[DFT-PBE] MgCdPb2O4 (space group Pm), +3.6% shear, axes [001] and [010] (remark: doubtful): directionally averaged hole effective mass (harmonic mean) = 2.747 m_0
[PBE+D3(BJ)] AgGaSSe (space group P3m1): E_f = -0.10 eV per atom
[DFT-PBEsol] Mo2TiN3 (space group P-6m2) (remark: without LO-TO splitting): maximum zone-center phonon frequency (no LO-TO splitting) = 587 cm-1
[DFT (LDA)] Ir2Au2Ga3Al3 (space group Pm): cell volume per atom = 16.1 Å3/atom
[DFT-PBEsol] bismuth tetroxide (space group P42/mnm), +2.4% [001] uniaxial strain: cell volume per atom = 15.4 Å3/atom; vs experiment: unstrained BiO2 (P21/m): volume = 23.80 Å³/atom (298 K, diffraction)
[rev-vdW-DF2] SnBi2Te4 (space group I-4m2), +1% [001] uniaxial strain: calculated bandgap = 0.00 eV
[DFT-PBEsol] ZrSi2O6 (space group C222), at 1.5 GPa: calculated Eg^dir = 5.329 eV
[PBE+D3(BJ)] SnWS4 (space group P-6m2): E_f = -0.48 eV per atom